Calculated properties

Heusler TiFe2Sn was studied in LDA, where its atomic volume equals 12.9 A^3/atom. In the lab, it shows a volume of 13.96 Å³/atom (diffraction). Within GGA-PBEsol, Hf4N3 (space group I4/mmm) is found to have a density of states within about 0.4 eV of the Fermi energy of 0.435 states/eV per atom.